| crystal | symmetry | case | theory | remark | highest phonon wavenumber at q = 0 (without LO–TO splitting) [cm-1] | measured |
|---|---|---|---|---|---|---|
| NbRbSe₃ | Cmc2₁ | under biaxial strain of +2% in the (001) plane, other dimensions fixed | r2SCAN meta-GGA | without LO-TO splitting | 324 | - |
| MnP-type WP | Pnma | -1% biaxial strain in the (010) plane | r2SCAN meta-GGA | without LO-TO splitting | 438 | - |
| AuMoNb₂ | Fm3̄m | - | DFT-LDA | without LO-TO splitting | 203 | - |
| Sn₄SSeTe₂ | R3m | under biaxial strain of +3.6% in the (112̄0) plane, other dimensions fixed | r2SCAN meta-GGA | doubtful: the cells may differ in a second way, such as a distortion that only some of them made, so their differences needn't come from the stated change; without LO-TO splitting | 193 | - |
| aluminum | Pm3̄n | - | GGA-PBEsol | without LO-TO splitting | 446 | - |
| chalcopyrite ZnSiSb₂ | - | (100) biaxial strain, ε = -0.5% | HSE06 hybrid DFT | without LO-TO splitting | 354 | - |
| zinc metavanadate | C2 | (100) biaxial strain, ε = -0.75% | GGA-PBEsol | without LO-TO splitting | 978 | unstrained ZnV2O6 (C2/m): highest zone-centre phonon = 914 cm⁻¹ (powder, Raman) |
| LaC₈ | P6/mmm | - | MACE-MPA-0 (machine-learned potential) | without LO-TO splitting | 1174 | - |